Computed values

| compound | symmetry | system | method | remark | electron effective mass [electron masses] | experiment |
|---|---|---|---|---|---|---|
| NaLiCoS2 | Cm, monoclinic | - | DFT (r2SCAN) | doubtful | 2.72 | - |
| Rb2GeBr2I2 | I4/mmm | -1% biaxial strain in the (001) plane | hybrid DFT (HSE06) | - | 0.20 | - |
| MgCd4S4Te | I-4m2, tetragonal | - | MS2 | - | 0.16 | - |
| PbH3BCl5NSi | P21/m | - | PBEsol+D3(BJ) | - | 0.89 | - |
| Mg4CdBeS6 | P2/m, monoclinic | - | hybrid DFT (HSE06) | - | 0.31 | - |
| SiO2 | P212121, orthorhombic | (010)-plane biaxial strain: +2%, cell clamped out of plane | BEEF-vdW | - | 0.56 | SiO2 (amorphous): electron mass 0.5 m_e (film, tunnelling effective mass, thermally grown thin oxide, Fowler-Nordheim tunnelling) |
| CaN6 | Fddd, orthorhombic | under biaxial strain of -3.6% in the (100) plane | DFT (r2SCAN) | - | 0.83 | - |
| α-AgGaO2 | - | +1.6% strain along [0001], no Poisson relaxation | DFT-PBEsol | - | 0.31 | - |
| wolframite-type ScTaO4 | - | uniaxial strain ε = +2.4% along [010] | DFT-PBEsol | - | 1.53 | - |
| K2CAs2 | I4/mmm, tetragonal | - | DFT (r2SCAN) | - | 0.98 | - |
| Cu2CdSiSe2Te2 | C2, monoclinic | -3% strain along [001], no Poisson relaxation | DFT-PBEsol | - | 0.07 | - |
| rhombohedral Al4C3 | - | - | DFT-PBEsol | - | 0.34 | - |
| Mo3S4Se2 | Cm, monoclinic | under biaxial strain of +1.5% in the (001) plane | GFN1-xTB (tight binding) | doubtful: it relaxed to a cell whose proportions differ from the given one's by over 8% | 0.86 | - |
| Be3Cd3SeTe5 | P3m1 | - | DFT-PBEsol | - | 0.14 | - |
| C20H17N3O3 | P1, triclinic | under 2 GPa | r2SCAN+D3(BJ) | doubtful | 4.69 | - |
| NaB6C | Amm2 | +3% biaxial strain in the (001) plane, other dimensions held | DFT (r2SCAN) | - | 0.35 | - |
| ScAl3S4F4 | P3m1, trigonal | - | HSE06+D3 | - | 0.84 | - |
| HP1-SiS2 | - | - | rev-vdW-DF2 | - | 0.56 | - |
| Mg3In2P4 | C2/c, monoclinic | under 6 GPa | vdW-DF3-opt1 | - | 0.35 | - |
| Cd3Zn2Te4Se | Cm, monoclinic | - | DFT-PBEsol | - | 0.06 | - |
| Cd5Hg2Te7 | R3m, rhombohedral | - | HLE16 | - | 0.09 | - |
| As4SnS8 | F-43m, cubic | under 4.5 GPa | DFT (r2SCAN) | doubtful | 0.36 | - |
| ScBN2 | Pmma, orthorhombic | - | DFT (LDA) | doubtful: the gap is so narrow that the bands may be inverted | 0.30 | - |
| B1 ZnO | - | uniaxial strain ε = -1.5% along [111] | HSEsol | - | 0.22 | unstrained ZnO (P63mc): electron mass 0.3 m_e |